| Crystal | Space group | System | Theory | Remark | Calculated minimum direct band gap [eV] | experiment |
|---|---|---|---|---|---|---|
| TiSrO₃ | Amm2 | constrained to the BaTiO₃ lattice | GW (G0W0 from PBE) | - | 4.997 | unstrained TiSrO3 (cubic perovskite, Pm-3m): smallest direct gap 3.75 eV |
| MgGeN₂ | I4̄2d | - | LAK | - | 3.369 | MgGeN2 (Pna21): band gap 4.28 eV (film, optical transmittance) |
| Cu2HgSiSe4 | I-4 | - | r²SCAN+rVV10 | - | 0.456 | - |
| Pd₃P₂S₈ | P3̄m1 | (0001) biaxial strain, ε = -1% | rev-vdW-DF2 | - | 1.480 | - |
| MoW₃S₈ | Imm2 | +2% uniaxial deformation along [100] | vdW-DF-cx | - | 1.612 | Mo0.25W0.75S2 (alloy, P63/mmc): band gap 2.27 eV (1 layer, 300 K, scanning tunnelling spectroscopy) |
| WMoS4 | - | sheet, +1% biaxial strain in its plane | GFN1-xTB (tight binding) | - | 1.588 | - |
| Ge₄SSe₃ | Pm | (001) biaxial strain, ε = -1% | HSE06@PBE | - | 1.364 | - |
| β-Si₃N₄ | - | initial space group P63/m | PW91 | - | 4.530 | Si3N4 (γ, spinel, Fd-3m): band gap 5.05 eV |
| LuIn2GaO6 | R3 | on the lattice of ScIn2GaO6 | r²SCANh | - | 4.260 | - |
| Al₃GaN₄ | P3m1 | (0001) biaxial strain, ε = -1.5% | PBE0@PBE | - | 5.437 | Al0.75Ga0.25N (alloy, wurtzite, P63mc): band gap 5.25 eV (film, 300 K, deep-UV photoluminescence) |
| InAl2N3 | Cc | -0.75% biaxial strain in the (010) plane | PBE0@PBE | - | 3.920 | - |
| ZnCdSe₂ | P3m1 | (0001) biaxial strain, ε = +0.5% | B3PW91 | - | 1.917 | unstrained ZnCdSe2 (alloy, F-43m): band gap 2.1 eV (experimental value quoted from Adachi's 2009 compilation) |
| Zn₂Cd₄Se₃Te₃ | Cm | -3.6% uniaxial deformation along [010] | GLLB-SC | - | 0.857 | - |
| GeSi₂N₄ | Pm | under an applied pressure of 5 GPa | HSE06@PBE | - | 5.396 | - |
| h-BN | P63/mmc | - | PBE0@PBE | doubtful: the step to a band edge, which was taken from another method's bands, may not hold here | 5.561 | BN (hexagonal (h-BN), P63/mmc): smallest direct gap 6.45 eV (film, doped, 300 K, photocurrent excitation spectroscopy) |
| Cu2InGaO4 | P-3m1 | - | hybrid DFT (HSE06) | - | 2.394 | - |
| pyrochlore Ta₂Cd₂O₇ | - | +3% uniaxial deformation along [110] | HSE06@PBE | - | 3.966 | - |
| Sb2Se3 | C2/m | - | r²SCAN+rVV10 | - | 0.816 | Sb2Se3 (phase not stated): smallest direct gap 1.17 eV (polycrystal, stoichiometric) |
| AlInPAs | Pmm2 | shear strain of +1.5% between the [100] and [001] directions | PBE0 | - | 2.540 | - |
| pyrochlore Y2Hf2O7 | Fd-3m | - | HSE06@PBE | - | 4.934 | - |
| Al₃Ga₃NP₅ | Cm | +3% uniaxial deformation along [010] | PBE0@PBE | - | 1.224 | - |
| TiSnSr₂O₆ | Pmm2 | constrained to the Ba₂SnTiO₆ lattice | hybrid DFT (HSE06) | - | 4.182 | - |
| monoclinic InSe | - | under an applied pressure of 1.5 GPa | vdW-DF-cx | doubtful: the gap is so narrow that the bands may be crossed or inverted | 0.960 | InSe (rhombohedral, R3m) at ambient pressure: smallest direct gap 1.35 eV |
| InScN₂ | P4/mmm | -1% uniaxial deformation along [001] | DFT (r2SCAN) | - | 1.354 | - |